compound	symmetry	case	functional	remark	result	experiment
InCu2TlCl6	R-3	-1.5% axial strain in the [11-20] direction	evGW0@PBEsol	-	theoretical lowest direct band-gap energy E_dir 3.282 eV	-
stannous sulfide	P4/nmm	Cmce symmetry prior to optimization	rev-vdW-DF2	-	relative energy vs. the P4/nmm polymorph -0.67 meV/atom	-
C12H12Br2Cl2CuN2	P-1	-	LDA	doubtful: it includes the strain energy of another functional's geometry	formation energy from the elements -0.18 eV per atom	-
InFeLa3S7	P63	-	r2SCAN	not the ground state; doubtful: the run may have ended in a false, metastable or unconverged electronic or spin state	theoretical band gap 0.00 eV	-
Ga4Cu2VZr	P4mm	-	HSE06	-	density of states N(E) averaged over approximately EF ± 0.2 eV 0.385 states/eV per atom	-
BaMn2PBi	I4mm	-	rMS-RPBEl	not the ground state	density of states N(E) averaged over approximately EF ± 0.2 eV 0.514 states/eV per atom; spin polarisation near the Fermi level -22.63 %; largest on-site spin moment 2.346 μB	-
InAl3As3P	Amm2	+1.5% shear strain between [100] and [001]	r2SCAN	-	median energy of optical transitions 4.718 eV; strain energy 0.875 meV/atom; shear stress τ 0.795 GPa	-
CdNi4Hf	F-43m	-	TM	-	formation energy from the elements -0.36 eV per atom	-
Mo2SnGe	R3m	-	r2SCAN	-	formation energy from the elements 0.34 eV per atom	-
ordered LuTe0.5S0.5	R3m	-	r2SCAN	-	compression modulus 86 GPa	-
PdV3	Pm-3m	-	r2SCAN	-	V/N 13.8 Å³/atom	PdV3 (Pm-3n): volume 13.96 Å³/atom (diffraction)
AlRhFeHf	F-43m	-	PBEsol+DMFT	-	theoretical band gap 0.00 eV	-
In3Te2	R-3m	external pressure of 1 GPa	PET-MAD-S 1.6 (machine-learned potential)	-	V/N 29.8 Å³/atom	-
Sc2SSe2	Immm	-	PBEsol	-	electron effective mass 0.42 m0	-
SnNiPd2	P4/nmm	-	HSE06	-	density of states N(E) averaged over approximately EF ± 0.2 eV 0.276 states/eV per atom; G_Hill 44.57 GPa; polycrystalline Young's modulus (Hill) 122.9 GPa; elastic stiffness constant C11 210.8 GPa; elastic stiffness constant C12 144.7 GPa; elastic stiffness constant C13 155.7 GPa	-
ordered PbSe0.5Te0.5	-	two-dimensional (2D) nanosheet	rMS-RPBEl	-	electron effective mass 0.15 m0	-
Ga2S2Te	I41md	+1% strain along [100], no Poisson relaxation	LAK	-	hole effective mass mh* harmonically averaged over directions 1.725 m0	-
lanthanum monoantimonide	Pm-3m	with the lattice vectors of LaAs	HSE06	-	theoretical band gap 0.00 eV	unstrained LaSb (NaCl type, Fm-3m): band gap 0 eV (a metal, no gap)
Sn4InCa	Immm	-	MACE-MPA-0 (machine-learned potential)	doubtful: it relaxed to a cell whose proportions differ from the given one's by over 8%	wavenumber of the lowest-lying optical phonon at the Brillouin zone centre (negative if imaginary) 44.17 1/cm	-
MgZn4SeTe4	R3m	-	GW (G0W0 from r2SCAN)	-	theoretical band gap 1.89 eV	-
AlW6Ti	P4/mmm	-	r2SCAN	-	V/N 15.8 Å³/atom	-
NaBiS2	P4/mmm	-	PBEsol+D3(BJ)	doubtful: it includes the strain energy of another functional's geometry	total energy with respect to the I41/amd-ordered phase 68.95 meV/atom	-
TiVCr	Imma	-	r2SCAN	-	mass per unit volume 5.957 g/cm³; average nearest-neighbor distance 2.531 Å; a-axis length 4.655 Å; unit-cell parameter b 5.260 Å; lattice parameter c 6.867 Å; average distance from the V site to its 16 nearest neighbors 2.921 Å	-
AlNi2Cr	P4/mmm	-	RPA@PBEsol	doubtful: it includes the strain energy of another functional's geometry	total energy with respect to the Fm-3m-ordered phase 51.84 meV/atom	-
SnLa3O2	I4/mmm	-	r2SCAN	-	density of states N(E) averaged over approximately EF ± 0.2 eV 0.359 states/eV per atom	-
SnMnCl6	P312	with the lattice vectors of MgSnCl6	PBEsol+U+SOC	-	magnetic moment 0.62 μB/atom	-
Zn4P2ClI	R-3m	-	r2SCAN	-	mass per unit volume 5.150 g/cm³; average nearest-neighbor distance 2.590 Å; a-axis length 3.788 Å; lattice parameter c 37.81 Å; average distance from the Zn site to the atoms in its nearest-neighbour shell 2.602 Å	-
PdAg3	P63/mmc	-	vdW-DF2	-	V/N 19.1 Å³/atom	-
Pt2CoFe3	P2/m	under biaxial strain of -2.4% in the (010) plane	PBEsol+DMFT	-	highest long-lived on-site d-electron moment in the paramagnetic (PM) phase 2.367 μB; largest instantaneous d-shell magnetic moment 2.671 μB	-
HoNi4C4	P42/nmc	-	PBE	-	V/N 9.5 Å³/atom	-
sodium chromate(VI)	R-3	under biaxial strain of -1% in the (0001) plane	PBEsol	without LO-TO splitting	highest optical phonon frequency at Γ 959 1/cm	-
SnHf2	I4/mcm	-	HSE06	-	V/N 21.9 Å³/atom	-